DFT results

Formula; Space group; Functional; Bulk modulus B [GPa]; experimental value
ordered Mg0.25Zn0.75S; P-43m; DFT-r2SCAN; 73; -
LaYAs2; R-3m; r²SCAN+rVV10; 77; -
Li4La3Ge4; Immm; DFT-r2SCAN; 57; -
SrAg2PdF6; P21/c; DFT-r2SCAN; 49; -
tricopper germanide; P63/mmc; DFT-r2SCAN; 145; -
CaAg2TeSe4; Imma; DFT-r2SCAN; 57; -
Y4Zn; C2/m; DFT-r2SCAN; 45; -
TiNbAlC; P63mc; DFT-r2SCAN; 168; TiNbAlC (alloy, P63/mmc): bulk modulus 183 GPa (synchrotron XRD in diamond anvil cell)
C6H11NO; C2/c; r²SCAN+rVV10; 12; -
VMnRuIr; F-43m; DFT-r2SCAN; 246; -
Mg6Bi2PN; Fm-3m; DFT-r2SCAN; 65; -
ScAu4Zn3; P4/mmm; DFT-r2SCAN; 124; -